At the rev-vdW-DF2 level, BiCa2O in I4/mcm, No. 140 shows a volume of 24.6 Å³ per atom.
At the DFT (LDA) level, B1 TeY shows a volume of 27.4 Å³ per atom. Measurements on it find a volume of 28.30 Å³/atom (diffraction).
At the DFT (r2SCAN) level, BaFe2N2 in Pmmn, No. 59 shows a volume of 15.6 Å³ per atom.
At the r2SCAN+U+rVV10 level, NiO3Sr in C2/c, No. 15 shows a volume of 11.4 Å³ per atom.
At the DFT (r2SCAN) level, Ge2O6Pt in P42/mnm, No. 136 shows a volume of 9.9 Å³ per atom.
At the DFT (r2SCAN) level, Cs2I6Sn double perovskite shows a volume of 46.1 Å³ per atom. In the lab, it shows a volume of 43.67 Å³/atom (293 K, diffraction).
According to PBE0, Ca4ZrTi3Si4O20 in P-1 has a volume of 11.8 Å³ per atom.
At the r2SCAN+U level, CuGdLaO4 in Pbcm, No. 57 shows a volume of 13.2 Å³ per atom.
According to DFT (r2SCAN), Be2SeTe in I-42d, No. 122 has a volume of 19.8 Å³ per atom.
According to DFT (PBEsol), Al20P15Si4 in Pmma, No. 51 has a volume of 20.6 Å³ per atom.
According to r2SCAN+U, MnTiSiO5 in P-1 has a volume of 11.5 Å³ per atom.
According to MS2, Y2AgBiAl2Ti2O12 in P1 has a volume of 10.8 Å³ per atom.
At the DFT (r2SCAN) level, InRe3Y2 in P63/mmc, No. 194 shows a volume of 19.6 Å³ per atom.
At the DFT (r2SCAN) level, Ca2Co3N3Sr in Pmmm, No. 47 shows a volume of 15.6 Å³ per atom.
At the DFT (r2SCAN) level, Al2Cu in Immm, No. 71 shows a volume of 14.2 Å³ per atom. When Al2Cu (I4/mcm) is measured, the volume is 14.96 Å³/atom (diffraction).
According to r2SCAN+rVV10, O8Si2Sr2Th in R-3m, No. 166 has a volume of 12.6 Å³ per atom.